Relaxed structures from a DFT study of Na on Y's site in Y2O3 (Ia-3)

They can include metastable forms and reference structures, such as a clean host or a free molecule. Learned potentials proposed many of the starting structures, and made any amorphous part.

A periodic cell (NaO48Y31, charge +2), relaxed in DD-RSH-CAM with forces of up to 0.18 eV/Å left:
80
Lattice="0 0 -10.6087 0 10.6087 0 10.6087 0 0" pbc="T T T"
Y 5.285 0.012 -10.554
Y 2.665 2.971 -10.608
Y 0.02 5.257 -10.562
Y 5.337 5.266 -10.591
Y 7.968 7.621 -10.553
Y 7.92 2.346 -10.483
Y 2.834 8.208 -10.39
Na 0.084 0.159 -10.313
O 1.495 6.638 -9.565
O 3.81 1.363 -9.542
O 6.803 3.896 -9.532
O 9.017 9.134 -9.381
O 1.075 3.791 -9.223
O 6.357 6.756 -9.205
O 4.349 9.101 -9.177
O 6.636 1.029 -9.098
O 9.407 1.609 -9.134
O 3.944 4.247 -9.11
O 9.231 6.296 -9.136
O 1.499 9.404 -9.105
Y 5.285 2.645 -8.268
Y 0.003 7.967 -8.305
Y 8.313 0 -7.953
Y 2.321 5.286 -7.955
Y 7.627 5.271 -7.955
Y 2.996 10.587 -7.96
Y 10.599 2.646 -7.628
Y 5.323 7.917 -7.585
O 1.405 1.031 -6.821
O 9.236 4.238 -6.779
O 3.936 6.341 -6.766
O 6.689 9.521 -6.775
O 4.272 1.463 -6.683
O 6.37 3.799 -6.665
O 1.066 6.784 -6.67
O 9.589 9.112 -6.523
O 1.505 3.923 -6.362
O 6.817 6.662 -6.35
O 9.187 1.36 -6.273
O 3.807 9.216 -6.323
Y 0.113 0.056 -5.365
Y 2.704 2.347 -5.354
Y 0.026 5.261 -5.359
Y 7.892 8.229 -5.393
Y 5.309 10.605 -5.354
Y 7.988 2.981 -5.289
Y 5.32 5.277 -5.3
Y 2.679 7.588 -5.296
O 6.768 1.367 -4.254
O 3.863 3.91 -4.25
O 9.15 6.751 -4.236
O 1.469 9.174 -4.055
O 1.134 1.549 -4.01
O 9.594 3.851 -3.924
O 4.274 6.769 -3.907
O 6.42 9.088 -3.923
O 3.985 1.049 -3.821
O 6.726 4.255 -3.808
O 1.402 6.281 -3.825
O 9.419 9.806 -3.437
Y 0.012 7.732 -3.077
Y 5.333 2.685 -2.998
Y 2.399 0.136 -2.712
Y 3.052 5.273 -2.633
Y 8.315 5.255 -2.624
Y 7.365 10.592 -2.633
Y 0.145 2.721 -2.354
O 10.154 10.35 -2.355
Y 5.287 7.89 -2.267
O 9.392 0.783 -1.832
O 1.414 4.291 -1.481
O 6.723 6.33 -1.471
O 6.405 1.473 -1.357
O 4.29 3.797 -1.376
O 9.668 6.807 -1.363
O 3.736 9.476 -1.416
O 1.587 1.431 -1.189
O 9.154 3.801 -1.082
O 3.868 6.641 -1.009
O 6.685 9.21 -1.034
